Computed values

indium aluminum arsenide InAl2As3 (No. 21); HSE06; calculated widest gap near the Fermi level: 1.984 eV; calculated gap between filled and empty levels: 1.984 eV
yttrium fluoride YF3 (No. 221), point defect Sn_Y, 1 in every 8 substituted; LAK; calculated widest gap near the Fermi level: 3.788 eV; calculated gap between filled and empty levels: 0.381 eV
tetragonal ZrOS (P4/nmm), neutral S vacancy, 24-atom cell; PBE; calculated widest gap near the Fermi level: 1.264 eV; calculated gap between filled and empty levels: 0.000 eV
LiH2N (C2), Zn substituting for Li (4-fold site), 1 in 8; r²SCAN; calculated widest gap near the Fermi level: 3.250 eV; calculated gap between filled and empty levels: 0.000 eV
magnesium zinc oxide MgZn3O4 (No. 156), point defect N_O (site 1 of 4), 1 in every 16 substituted; PBEsol0; calculated widest gap near the Fermi level: 1.478 eV; calculated gap between filled and empty levels: 0.000 eV; largest spin moment on one atom: 0.453 μB [experimental value: Mg0.25Zn0.75O (alloy, wurtzite, P63mc): band gap 3.8 eV (film, 300 K, optical absorption)]
scandium gallium nitride ScGaN2 (No. 74), neutral point defect V_Ga (site 1 of 2), 32-atom supercell; PBEsol; calculated widest gap near the Fermi level: 0.808 eV; calculated gap between filled and empty levels: 0.000 eV
inverse spinel MgGa2O4 (No. 74); HSE06+D3(BJ); calculated widest gap near the Fermi level: 4.550 eV; calculated gap between filled and empty levels: 4.550 eV
WMoS2Te2 (No. 156), point defect P_Te (next to 3 W), 1 in every 8 substituted; PBE+D3(BJ) (remark: doubtful: the k-mesh, or the interpolation on it, may be too coarse); calculated widest gap near the Fermi level: 0.209 eV
indium aluminum arsenide In5AlAs6 (No. 156); r²SCAN; calculated widest gap near the Fermi level: 0.351 eV; calculated gap between filled and empty levels: 0.351 eV
Mg2CdZnO4 (P3m1); HSE06; calculated widest gap near the Fermi level: 2.455 eV; calculated gap between filled and empty levels: 2.455 eV
Hg3SSeBr2 (No. 5), point defect Al_Hg (site 4 of 4), doped with 16.7% aluminum; PBEsol; calculated widest gap near the Fermi level: 0.887 eV; calculated gap between filled and empty levels: 0.000 eV
rock-salt AgCl, point defect Zn_Ag, 1 in every 16 substituted; GFN1-xTB (tight binding) (remark: doubtful); calculated widest gap near the Fermi level: 1.872 eV; calculated gap between filled and empty levels: 0.000 eV [experimental value: undoped AgCl (rock-salt, Fm-3m): band gap 3.2 eV (300 K, indirect)]